With PBEsol, we obtain for lead tin oxide (PbSn<sub>4</sub>O<sub>9</sub>) (C2) (remark: without LO-TO splitting) a highest zone-center phonon of 784 cm-1.
With PET-MAD-S 1.6 (machine-learned potential), we obtain for GeCPb6 (Cmm2) (remark: without LO-TO splitting) a highest zone-center phonon of 685 cm-1.
With MACE-MPA-0 (machine-learned potential), we obtain for lutetium silver oxide (LuAg<sub>2</sub>O<sub>4</sub>) (I4<sub>1</sub>/a) (remark: without LO-TO splitting) a highest zone-center phonon of 526 cm-1.
With rVV10, we obtain for C<sub>24</sub>H<sub>12</sub>Cl<sub>4</sub>N<sub>4</sub>O<sub>2</sub>S<sub>8</sub> (P-1) (remark: without LO-TO splitting) a highest zone-center phonon of 3194 cm-1.
Calculations on SrPdZnAsSb (P4/nmm) with MACE-MPA-0 (machine-learned potential) (remark: without LO-TO splitting) yield a highest zone-center phonon of 160 cm-1.
With PBEsol, we obtain for cesium uranyl tetrachloride (C2/m) (remark: without LO-TO splitting) a highest zone-center phonon of 885 cm-1. Experiment gives Cs2UO2Cl4 (C2/m) a highest zone-centre phonon of 922 cm⁻¹ (infrared spectroscopy).
With MACE-MPA-0 (machine-learned potential), we obtain for lanthanum nickel copper silicide (La<sub>2</sub>NiCuSi<sub>4</sub>) (Amm2) (remark: without LO-TO splitting) a highest zone-center phonon of 338 cm-1.
With PET-OMat-S (machine-learned potential), we obtain for TaCo2Pd (Pmmn) (remark: without LO-TO splitting) a highest zone-center phonon of 240 cm-1.
With PBEsol, we obtain for silver thallium titanium sulfide (Ag<sub>3</sub>TlTiS<sub>4</sub>) (P-43m) (remark: without LO-TO splitting) a highest zone-center phonon of 395 cm-1.
Calculations on intermetallic CuNi<sub>5</sub>Zn<sub>2</sub> (I4/mmm) with MACE-MPA-0 (machine-learned potential) (remark: without LO-TO splitting) yield a highest zone-center phonon of 265 cm-1.
Calculations on B<sub>3</sub>AlP<sub>3</sub>As (Pmm2) with PET-MAD-S 1.6 (machine-learned potential) (remark: without LO-TO splitting) yield a highest zone-center phonon of 766 cm-1.
Calculations on intermetallic Co<sub>3</sub>Pt<sub>2</sub>Ni<sub>3</sub> (R-3m) with MACE-MPA-0 (machine-learned potential) (remark: without LO-TO splitting) yield a highest zone-center phonon of 218 cm-1.
With EAM (force field), we obtain for intermetallic Fe<sub>3</sub>Cu<sub>2</sub> (R-3m) (remark: not the ground state; without LO-TO splitting) a highest zone-center phonon of 254 cm-1.
Calculations on Mg3Zn4Te7 (Cm) with SevenNet-l3i5 (machine-learned potential) (remark: without LO-TO splitting) yield a highest zone-center phonon of 248 cm-1.
With PET-OMat-S (machine-learned potential), we obtain for In<sub>2</sub>BP<sub>2</sub>As (I-4m2) (remark: without LO-TO splitting) a highest zone-center phonon of 568 cm-1.
Calculations on TiGeO<sub>4</sub> (Cmmm) (keeping the ZrGeO<sub>4</sub> lattice) with PBEsol (remark: without LO-TO splitting) yield a highest zone-center phonon of 671 cm-1.